Task: estimate the PBE+D3(BJ) result for neutral antisite In on the Li sublattice (In_{Li}) in tetragonal InLiO2 (P4/nmm) (+1.5% biaxial strain in the (001) plane of the ordered structure, 32-atom supercell).
Answer: computed maximum bandgap in the neighbourhood of the Fermi energy 1.143 eV and computed HOMO-LUMO gap 0.000 eV
When undoped InLiO2 (tetragonal, I41/amd) is measured, the band gap is 4.0 eV (powder, UV-vis diffuse reflectance).

Task: estimate the MACE-MPA-0 (machine-learned potential) result for CoNi3Si4 (P21/m).
Answer: ΔEf -0.53 eV/atom

Task: estimate the PBE result for an orthorhombic NbO8TaVW(100) slab (Imm2) (10.0 Å thick) (remark: doubtful: it includes the strain energy of another functional's geometry).
Answer: γ_surf 1.04 J/m²

Task: estimate the MACE-MPA-0 (machine-learned potential) result for hexagonal CoNi3 (P63/mmc).
Answer: volume 10.9 A^3/atom

Task: estimate the PBE result for a neutral Mg self-interstitial (Mg_{i}) in wurtzite MgTe (36-atom supercell, Te-rich conditions).
Answer: E_form 3.78 eV

Q: What does PBEsol give for a trigonal CHf2N(10-10) slab (P-3m1) (10.9 Å thick)?
A: The E_vac − EF is 3.44 eV.

Q: What does PBEsol give for InGaPSb (R3m)?
A: The electronic DOS in a window of about ±0.4 eV centered on the Fermi energy is 0.158 states/eV per atom.

Task: estimate the PBEsol result for an orthorhombic Cr2Si6W(001) slab (C222) (19.2 Å thick) (remark: doubtful).
Answer: average nearest-neighbor distance 2.444 Å, film thickness (nucleus to nucleus) 17.29 Å and minimum interatomic distance 2.342 Å